We ran revPBE+D3 on orthorhombic GdNi in Cmcm (remark: in its own antiferromagnetic order) and found that its magnetic moment is 0.0 μB per atom. In experiments on GdNi (Cmcm), the saturation moment per atom is 3.6 μB (orthorhombic CrB type, earlier magnetization measurement).

We ran RPBE on rhodochrosite (MnCO3) in R-3c (remark: in its own antiferromagnetic order) and found that its magnetic moment is 0.0 μB per atom.

We ran optB88-vdW on C15 NbCo<sub>2</sub> and found that its magnetic moment is 0.0 μB per atom.

When magnetite (ferrosoferric oxide) in Fd-3m is calculated with vdW-DF2, the magnetic moment is 0.6 μB per atom. When Fe3O4 (Fd-3m) is measured, the saturation moment per atom is 0.586 μB (magnetite, 0 K).

When MnGeP2 in I-42d is calculated with MS2 (remark: in its own antiferromagnetic order), the magnetic moment is 0.0 μB per atom.

We ran r²SCAN+D4 on cubic thallium manganese trichloride (remark: in its own antiferromagnetic order) and found that its magnetic moment is 0.0 μB per atom.

When cubic Laves phase HfZn<sub>2</sub> is calculated with r²SCAN0, the magnetic moment is 0.4 μB per atom.

We ran optB86b-vdW on alpha-Ce<sub>3</sub>Al and found that its magnetic moment is 0.4 μB per atom.